First-principles data

compound, symmetry, system, theory, remark, result, expt.
monoclinic InGaO3, C2/m, "(001) surface, 11.8 Å film", HSE06@PBE, -, CBM depth below vacuum 5.7 eV, -
tetragonal RuGa3 (100), P4_2/mnm, 12.8 Å thin film, PET-OMat-S (machine-learned potential), -, surface energy γ 1.8 J m⁻², -
monoclinic Pb5S4Se (010), C2/m, 8.6 Å thin film, rSCAN, -, calculated E_gap 1.6 eV, -
hexagonal YCd2 (11-20), P6/mmm, 9.9 Å thin film, DFT-PBE, -, average nearest-neighbor distance ⟨dNN⟩ 3.034 angstrom; vertical distance between the film's topmost and bottommost nuclei 7.788 angstrom; shortest interatomic distance d_min 2.814 angstrom, -
orthorhombic NaCoF4 (010), Cmmm, 7.1 Å thin film, PBEsol+U, -, ionisation energy 8.6 eV, -
tetragonal HfTiO4 (100), I-4m2, 9.7 Å thin film, DFT-PBEsol, -, surface energy γ 0.9 J m⁻², -
t-LaNbO4, -, -, vdW-DF, -, average volume per atom 15 Å3/atom, LaNbO4 (C2/c): volume = 13.85 Å³/atom (diffraction)
gaspéite (NiCO3), -, "neutral Ni monovacancy, 40-atom supercell", DFT (r2SCAN), -, total spin moment ms of the cell 0.000 Bohr magnetons; highest spin moment of any atom 1.706 Bohr magnetons, -
trigonal Al3BiAsSb, P3m1, "Zn-for-Al substitution (next to 1 As and 3 Sb), substitution level 1/12", DFT (r2SCAN), -, lattice constant a 4.260 angstrom; unit-cell parameter c 10.62 angstrom; average distance from the dopant site to its 4 nearest neighbors 2.572 angstrom; ΔV/V (per-atom volumes) -0.752 %, -
monoclinic TaSSe, P2_1/m, -, PBE+D3(BJ), -, lattice constant a 5.851 angstrom; lattice parameter b 3.388 angstrom; unit-cell parameter c 6.513 angstrom; density 7.911 g/cc; average nearest-neighbor distance ⟨dNN⟩ 2.504 angstrom; cell angle beta (conventional cell) 108.3 °, -
trigonal Hf2ZrSe6, P-31m, "sheet, N = 3 layers", r²SCAN+D3(BJ)-ATM, -, cleaving energy 0.3 J m⁻², -
ferroelectric LiNbO3 (11-20), R3c, 10.3 Å thin film, HSE06@PBE, -, calculated E_gap 5.1 eV, "bulk LiNbO3 (R3c): optical gap = 3.78 eV (single crystal, indirect, non-reduced crystal, optical absorption)"
orthorhombic YIn2N3 (010), Immm, 7.2 Å thin film, PBE+rVV10L, doubtful: it includes the strain energy of another functional's geometry, surface energy γ 1.0 J m⁻², -
WMoO6, Pmc21, "sheet, 2 layers", DFT (r2SCAN), doubtful, CBM depth below vacuum 7.0 eV, -
cubic CdTe (110), -, 4.7 Å thin film, DFT-PBE, -, average nearest-neighbor distance ⟨dNN⟩ 2.786 angstrom; vertical distance between the film's topmost and bottommost nuclei 2.847 angstrom; shortest interatomic distance d_min 2.786 angstrom, -
tetragonal LaIrNiAs2 (100), P4/nmm, 8.7 Å thin film, MACE-MPA-0 (machine-learned potential), -, surface energy γ 0.9 J m⁻², -